Calculated properties

We ran PBEsol+DMFT on ZrPdAgSn (F-43m) and found that its largest lasting moment of a d shell in the paramagnet is 0.004 μB, its largest instantaneous moment of a d shell is 0.724 μB and its mass enhancement of the quasiparticles is 1.005. In experiments on O4ScV (I41/amd), the density is 3.6 g/cm³. When O4ScV (C2/m) is calculated with DFT-r2SCAN, the density is 3.490 g/cm³, the mean distance to the nearest neighbour is 1.817 Å, the lattice constant a is 12.41 Å, the lattice constant b is 3.727 Å, the lattice constant c is 6.850 Å and the β of the conventional cell is 106.2 °. We ran DFT-PBEsol on AuCCoSr2 (P4/mmm) and found that its bulk modulus is 70 GPa. When CoV (Pm-3m) is calculated with DFT (LDA), the magnetic moment is 0.85 μB per atom. We ran OFR2 on TaV (Cmmm) and found that its volume is 15.6 Å³ per atom. Experimentally, P2Zn (P41212) has a smallest direct gap of 2.46 eV (optical spectra). We ran DFT-HSE06 on P2Zn (I4_122) and found that its theoretical smallest direct gap is 2.777 eV. We ran HISS on AuS2Y (P2/m) and found that its theoretical smallest direct gap is 2.265 eV. We ran DFT-r2SCAN on KMg4Sb3 (R-3m) and found that its hole mass (harmonic mean over directions) is 0.317 m_e.